{"formula": "TlTbS2", "sg": "R-3m", "xc": "GW (G₀W₀@r²SCAN)", "remark": "4f levels left out", "calculated smallest direct band-gap energy E_g,dir [eV]": 3.71, "renormalisation factor Z at the valence-band maximum": 0.78, "quasiparticle weight at the conduction band minimum": 0.81, "calculated E_g (with SOC) [eV]": 2.51, "calculated minimum vertical band gap in the presence of SOC [eV]": 3.66}
{"formula": "KGdHgS3", "sg": "Cmcm", "xc": "hybrid DFT (HSE06)", "calculated smallest direct band-gap energy E_g,dir [eV]": 2.81, "calculated E_g (with SOC) [eV]": 2.79}
{"formula": "(Cl2)(AsF6)", "sg": "C2/m", "xc": "hybrid DFT (HSE06)", "calculated smallest direct band-gap energy E_g,dir [eV]": 1.65, "calculated E_g (with SOC) [eV]": 1.59}
{"formula": "MnFe(PO4)2", "sg": "Pmc2_1", "xc": "hybrid DFT (HSE06)", "calculated smallest direct band-gap energy E_g,dir [eV]": 2.88}
{"formula": "KTaO3 (potassium tantalate)", "sg": "Pm-3m", "xc": "GW (G₀W₀@r²SCAN)", "calculated smallest direct band-gap energy E_g,dir [eV]": 4.61, "renormalisation factor Z at the valence-band maximum": 0.75, "quasiparticle weight at the conduction band minimum": 0.81, "calculated E_g (with SOC) [eV]": 3.76, "calculated minimum vertical band gap in the presence of SOC [eV]": 4.40, "measured": "smallest direct gap = 4.15 eV (295 K, spectroscopic ellipsometry), band gap = 3.5 eV (perovskite)"}
{"formula": "C13H10CrO5", "sg": "P-1", "xc": "hybrid DFT (HSE06)", "calculated smallest direct band-gap energy E_g,dir [eV]": 3.21, "calculated E_g (with SOC) [eV]": 3.19}
{"formula": "Cs2Ac2US6", "sg": "C2/m", "xc": "hybrid DFT (HSE06)", "calculated smallest direct band-gap energy E_g,dir [eV]": 2.79}
{"formula": "Cs2PbMnF6", "sg": "Fm-3m", "xc": "hybrid DFT (HSE06)", "calculated smallest direct band-gap energy E_g,dir [eV]": 5.02, "calculated E_g (with SOC) [eV]": 4.05}
{"formula": "RbGeI3", "sg": "P212121", "xc": "hybrid DFT (HSE06)", "calculated smallest direct band-gap energy E_g,dir [eV]": 2.94, "calculated E_g (with SOC) [eV]": 2.66, "calculated minimum vertical band gap in the presence of SOC [eV]": 2.76}
{"formula": "LaCe3Ti4O12", "sg": "Pm", "xc": "r²SCAN+U", "calculated smallest direct band-gap energy E_g,dir [eV]": 0.72}
{"formula": "NaTaOCl4", "sg": "C2", "xc": "hybrid DFT (HSE06)", "calculated smallest direct band-gap energy E_g,dir [eV]": 4.10, "calculated E_g (with SOC) [eV]": 3.99, "calculated minimum vertical band gap in the presence of SOC [eV]": 4.03}
{"formula": "LaMgReO6", "sg": "P312", "xc": "hybrid DFT (HSE06)", "calculated smallest direct band-gap energy E_g,dir [eV]": 3.53, "calculated E_g (with SOC) [eV]": 3.32, "calculated minimum vertical band gap in the presence of SOC [eV]": 3.43}
{"formula": "RaAgTeF", "sg": "P4/nmm", "xc": "hybrid DFT (HSE06)", "calculated smallest direct band-gap energy E_g,dir [eV]": 2.21, "calculated E_g (with SOC) [eV]": 1.92, "calculated minimum vertical band gap in the presence of SOC [eV]": 1.92}
{"formula": "LiNd2FeO6", "sg": "R-3", "xc": "hybrid DFT (HSE06)", "remark": "4f levels left out", "calculated smallest direct band-gap energy E_g,dir [eV]": 2.76}
{"formula": "SrAs2O6", "sg": "P6_3/mcm", "xc": "hybrid DFT (HSE06)", "calculated smallest direct band-gap energy E_g,dir [eV]": 5.84, "calculated E_g (with SOC) [eV]": 5.57}
{"formula": "Ba2CmRuO6", "sg": "Fm-3m", "xc": "hybrid DFT (HSE06)", "calculated smallest direct band-gap energy E_g,dir [eV]": 1.65}